Computed values

Q: What does SCAN+rVV10 give for cubic BaNbO₃?
A: The formation energy from the elements is -3.2 eV atom⁻¹.

Q: What does GGA-PBEsol give for Mg₃Cd₃Se₂Te₄ (space group Cm)?
A: The atomic volume is 31 Å³ per atom.

Task: estimate the GGA-PBEsol result for BaSrO₄ (space group C2/m) (1 + 1 superlattice).
Answer: formation energy from the elements -2.0 eV atom⁻¹

Task: estimate the r²SCAN result for LiLuPdGe (space group F4̄3m).
Answer: conduction-band effective mass 0.32 m₀

Task: estimate the LDA result for W₂Ag₂CuAl₃ (space group P4mm) (remark: doubtful: the average over energy may be far from the value at the Fermi level itself, and can even change the other way).
Answer: D(E) averaged from about 0.4 eV below to about 0.4 eV above EF 0.609 states/eV per atom

Task: estimate the HSE result for fergusonite YNbO₄ (space group C2/c).
Answer: unit-cell parameter a 7.034 Å, b lattice parameter 10.96 Å, unit-cell parameter c 5.066 Å, ρ_calc 5.576 g cm⁻³, average nearest-neighbor distance ⟨dNN⟩ 1.942 Å and β (conventional cell) 131.4 °
Experimentally, it has a = 7.645, b = 10.999, c = 5.317 Å (structure refinement by Weitzel & Schröcke, on the paper's own axes) and a density of 5.57 g/cm³ (β-fergusonite, calculated from cell).

Q: What does EAM (force field) give for FeCo₄Pd₃ (space group I4/mmm)?
A: The B0 is 179 GPa.

Q: What does GGA-PBEsol give for BaAuSi (space group P6̄m2)?
A: The atomic volume is 26 Å³ per atom.